With PET-MAD-S 1.6 (machine-learned potential), we obtain for double perovskite MgLa2TiO6 (+1.5% biaxial strain in the (001) plane) a volume of 12.4 Å³/atom. Experiment gives unstrained MgLa2TiO6 (P21/c) a volume of 12.10 Å³/atom (diffraction).
With DFT (PBE), we obtain for rhombohedral FeF3 (-1.5% biaxial strain in the (0001) plane) a volume of 13.9 Å³/atom. As measured, unstrained FeF3 (R-3c) has a volume of 12.98 Å³/atom (diffraction).
Calculations on Sc2YN3 (P-3m1) with DFT-LDA yield a volume of 11.9 Å³/atom.
Calculations on Hf4Ti3N7 (R-3m) (+4.5% uniaxial strain along [0001]) with r2SCAN meta-GGA yield a volume of 11.0 Å³/atom.
With LAK, we obtain for In4SbAs3 (P-43m) (+3% biaxial strain in the (001) plane) a volume of 32.6 Å³/atom.
With CHGNet 0.3.0 (machine-learned potential), we obtain for baddeleyite-type TaNO (-1.2% uniaxial strain along [001]) a volume of 10.9 Å³/atom. In the lab, unstrained TaNO (P21/c) shows a volume of 10.76 Å³/atom (diffraction).
With MACE-MPA-0 (machine-learned potential), we obtain for Hg7S2Se5 (R3m) a volume of 29.9 Å³/atom.
With DFT (PBEsol), we obtain for CdMnS2 (Cm) (-0.8% uniaxial strain along [010]) a volume of 22.3 Å³/atom.
Calculations on ZrTi3O8 (P2/m) with DFT (PBE) yield a volume of 11.3 Å³/atom.
Calculations on Mg2Mn3AlSe8 (R-3m) (-1% biaxial strain in the (11-20) plane) with MACE-MPA-0 (machine-learned potential) yield a volume of 22.8 Å³/atom.
Calculations on TlSbPBr (R3m) (+0.8% biaxial strain in the (0001) plane) with PET-OMAD-S (machine-learned potential) yield a volume of 27.6 Å³/atom.
With PET-OMAD-S (machine-learned potential), we obtain for AgReO4 (I4_1/a) a volume of 13.5 Å³/atom. As measured, it has a volume of 14.18 Å³/atom (297 K, diffraction).
Calculations on Ga2AlN3 (C2/m) with DFT (PBE) yield a volume of 9.3 Å³/atom.
Calculations on GaN (-2% uniaxial strain along [0001]) with GFN1-xTB (tight binding) yield a volume of 12.8 Å³/atom. Experiment gives unstrained GaN (P63mc) a volume of 11.52 Å³/atom (diffraction).
With CHGNet 0.3.0+D3(BJ) (machine-learned potential), we obtain for As2Se3 (C2/m) (remark: doubtful: it relaxed to a cell whose proportions differ from the given one's by over 8%) a volume of 22.8 Å³/atom. Experiment gives it a volume of 23.13 Å³/atom (diffraction).
With RPBE, we obtain for CGeSi4 (P3m1) a volume of 18.0 Å³/atom.